First-principles data

| formula | symmetry | theory | remark | result | expt. |
|---|---|---|---|---|---|
| Ba3YInSb4 | P212121, orthorhombic | HSE06 hybrid DFT | - | calculated least direct gap 1.58 eV; density 5.24 g/cm³ | - |
| ScB4 | P4/mbm, tetragonal | r2SCAN meta-GGA | - | shear modulus 106 GPa; Young's modulus 266 GPa | - |
| Zn2Ti3O8 | P21 | DD-RSH-CAM with spin-orbit coupling | - | calculated excess of the least direct gap over the band gap by DD-RSH-CAM 0.00 eV | - |
| Mn4Zn3Ga | Im-3m, cubic | r2SCAN meta-GGA | - | shear modulus 44 GPa; Young's modulus 112 GPa | - |
| Sc2Co2Pd2CdIn(1 0 0) surface | P4mm, tetragonal | r2SCAN meta-GGA | - | surface energy 1.49 J/m2 | - |
| Mo9Ge | P-1, triclinic | r2SCAN meta-GGA | - | formation energy 0.01 eV/atom | - |
| Mo5Si2 | P2 | r2SCAN meta-GGA | - | net magnetic moment 0.00 μB/atom | - |
| Ni2Pd4Cu3 | I4/mmm, tetragonal | r2SCAN meta-GGA | the magnetic order is undecided | net magnetic moment 0.22 μB/atom | - |
| Y5B | P21/c, monoclinic | r2SCAN meta-GGA | the magnetic order is undecided | net magnetic moment 0.35 μB/atom | - |
| La7Bi2Br6 | Fm-3m | HSEsol | - | calculated band gap 0.00 eV | - |
| TiPd3Si3 | Pm | r2SCAN meta-GGA | - | formation energy -0.55 eV/atom | - |
| BaMgTe3 | P21/c, monoclinic | r2SCAN meta-GGA | - | density 4.72 g/cm³; cohesive energy 3.31 eV/atom | - |
| LiGdHfO4 | P2/c | r2SCAN meta-GGA | - | net magnetic moment 0.00 μB/atom | - |
| PdB | P21/m | r2SCAN meta-GGA | - | volume 11.1 Å³/atom | - |
| KCu2F6 | Ima2 | r2SCAN+rVV10 | - | formation energy -2.11 eV/atom | - |
| scheelite yttrium(III) phosphate | - | DD-r2SCANH with spin-orbit coupling | - | calculated band gap 8.96 eV | YPO4 (I41/amd): optical gap 8.55 eV (powder, 7 K, exciton peak in VUV luminescence excitation spectrum) |
| CaReO3 | Pnma, orthorhombic | r2SCAN meta-GGA | - | density 7.78 g/cm³; energy above competing phases 44 meV/atom; cohesive energy 5.94 eV/atom | - |
| CaAl4As4S | Amm2, orthorhombic | r2SCAN meta-GGA | - | volume 23.0 Å³/atom | - |
| Cr4Pd | I4/m | r2SCAN+rVV10 | - | volume 13.8 Å³/atom | - |
| BPTeSe3 | P1 | r2SCAN+rVV10 | - | formation energy -0.13 eV/atom | - |
| ScWRe2C3(01-13) surface | P3m1, trigonal | r2SCAN meta-GGA | - | surface energy 2.58 J/m2 | - |
| Ti5Cr4 | P-3m1, trigonal | r2SCAN meta-GGA | - | volume 15.2 Å³/atom | - |
| Sc7As3S6 | P-31m, trigonal | r2SCAN+rVV10 | - | formation energy -1.97 eV/atom | - |
| Fe14CoGe(0 1 0) surface | Cmmm, orthorhombic | r2SCAN meta-GGA | - | surface energy 2.41 J/m2 | - |